First-principles data

Compound & Space group & System & Method & Remark & Result & measured \\
\hline
Y$_6$PdPtAg$_4$ & I4/mmm & - & PBEsol & - & longitudinal speed of sound in a polycrystal 4.044 km/s; transverse speed of sound in a polycrystal 2.029 km/s; elastic Debye temperature 241.1 K & - \\
Ir$_2$NiAu$_2$ & R$\bar{3}$m & on the lattice of Ir2Cu2Ni & PBEsol+DMFT & - & largest lasting moment of a d shell in the paramagnet 0.202 μB; largest instantaneous moment of a d shell 0.982 μB; mass enhancement of the quasiparticles 1.325 & - \\
LaMn$_2$Si$_2$ & I4/mmm & - & HISS & doubtful & volume 19.8 Å³/atom & volume 17.96 Å³/atom (diffraction) \\
TlRbHgTe & F$\bar{4}$3m & - & SCAN & - & mean electron effective mass 0.45 m_e & - \\
Cu$_2$Ga$_2$SO$_3$ & Cm & on the lattice of Cu2In2SO3 & GW (G0W0@HSE06) & - & calculated smallest direct gap 2.095 eV & - \\
Ag2HgSiS2Se2 & C2 & - & PET-OMat-S (machine-learned potential) & - & bulk modulus 44 GPa & - \\
CaMgLuWO6 & Cm & on the lattice of CaMgScWO6 & r2SCAN & - & calculated band gap 0.00 eV & - \\
Ti2W5 & R-3m & - & PET-MAD-S 1.6 (machine-learned potential) & - & formation energy -0.14 eV/atom & - \\
CdAgCl$_3$ & P$\bar{3}$1m & on the lattice of MgAgCl3 & PBEsol & - & static dielectric constant 7.8 & - \\
cadmoselite (cadmium selenide) & - & at 6 GPa & PBEsol & - & bulk modulus 79 GPa & CdSe (wurtzite, P63mc) at ambient pressure: bulk modulus 53 GPa \\
RbIrS$_2$ & R$\bar{3}$m & - & vdW-DF3-opt1 & - & mean electron effective mass 0.36 m_e & - \\
Hg$_2$ZnSeTe$_2$ & Imm2 & - & HSE06 & - & volume 31.0 Å³/atom & - \\
SbRhF$_6$ & R$\bar{3}$ & - & GW (G0W0@r2SCAN) & - & calculated band gap 3.43 eV & - \\
HfV$_3$P$_2$ & I4mm & - & WC & - & calculated band gap 0.00 eV & - \\
KCuH$_2$ & I$\bar{4}$2d & - & rev-vdW-DF2 & - & lowest optical phonon at the zone centre (negative if imaginary) 86.52 cm⁻¹ & - \\
rock-salt aluminum nitride & - & - & HSE06 & - & calculated band gap 6.07 eV & AlN (P63mc): band gap 6.28 eV \\